DFT results

As measured, In0.5Ga0.5Sb (alloy, F-43m) has a band gap of 0.34 eV. hybrid DFT (HSE06) gives ordered In0.5Ga0.5Sb [Pna21, orthorhombic] a theoretical VBM–CBM gap of 0.49 eV.
hybrid DFT (HSE06) gives Hg13In4As12Se36 [C2, monoclinic] a theoretical VBM–CBM gap of 2.24 eV.
DFT-PBEsol gives LiCa3YMg3SeS7 [R3m, rhombohedral] a theoretical VBM–CBM gap of 2.17 eV.
hybrid DFT (HSE06) gives cupric oxide (CuO) [P42/mmc, tetragonal] a theoretical VBM–CBM gap of 2.71 eV.
DFT (r2SCAN) gives Ti4C3Bi [P21/m] a theoretical VBM–CBM gap of 0.00 eV.
r²SCANh gives Sr3WO6 [R-3] a theoretical VBM–CBM gap of 4.55 eV.
r²SCAN+U+rVV10 gives copper(II) nitrate (Cu(NO3)2) [R-3, rhombohedral] a theoretical VBM–CBM gap of 1.91 eV.
As measured, CsTaN2 (Fd-3m) has a band gap of 2.2 eV (powder, diffuse reflectance). HSEsol predicts that CsTaN2 [I-42d, tetragonal] has a theoretical VBM–CBM gap of 3.23 eV.
r²SCAN+rVV10 gives NiAsSe [Pmn21] a theoretical VBM–CBM gap of 0.00 eV.
hybrid DFT (HSE06) predicts that MgZnGeSeBrCl3 [Pm] has a theoretical VBM–CBM gap of 2.88 eV.
hybrid DFT (HSE06) gives Pr12In5As9 [P31m, trigonal] (remark: 4f levels left out) a theoretical VBM–CBM gap of 0.00 eV.
hybrid DFT (HSE06) predicts that Zr2TiO6 [P321, trigonal] has a theoretical VBM–CBM gap of 4.92 eV.